We ran HSE06+D3 on TlCrS2 in R3m, no. 160 and found that its average volume per atom is 20 Å3/atom. When it is measured, the volume is 19.80 Å³/atom (diffraction). We ran rev-vdW-DF2 on CaICl in P3m1 and found that its average volume per atom is 33 Å3/atom. We ran PBEsol on RbBe2F5 in P31m, no. 157 and found that its average volume per atom is 14 Å3/atom. Measurements on RbBe2F5 (P1) find a volume of 14.31 Å³/atom (diffraction). We ran r2SCAN on HgZn2F6 in P-31m, no. 162 and found that its average volume per atom is 13 Å3/atom. We ran r2SCAN on Zn2TiON2 in Cmc2_1, no. 36 and found that its average volume per atom is 12 Å3/atom. We ran r2SCAN+rVV10 on LiGeSbTe3 in P3m1, no. 156 and found that its average volume per atom is 28 Å3/atom. We ran r2SCAN+rVV10 on CuTe in Cmcm, no. 63 and found that its average volume per atom is 24 Å3/atom. When CuTe (Pmmn) is measured, the volume is 21.37 Å³/atom (diffraction). We ran r2SCAN on Na2GeO3 in Cmc2_1, no. 36 and found that its average volume per atom is 14 Å3/atom. In experiments on Na2GeO3 (Cmc21), the volume is 13.83 Å³/atom (diffraction). When BCN in P3m1, no. 156 is calculated with r2SCAN, the average volume per atom is 6 Å3/atom. We ran r2SCAN+D4 on NbSBr2 in C2 and found that its average volume per atom is 27 Å3/atom. We ran vdW-DF-cx on AcTe3S in P4/nmm and found that its average volume per atom is 30 Å3/atom. When KAlBr4 in I4_1/a, no. 88 is calculated with r2SCAN, the average volume per atom is 34 Å3/atom.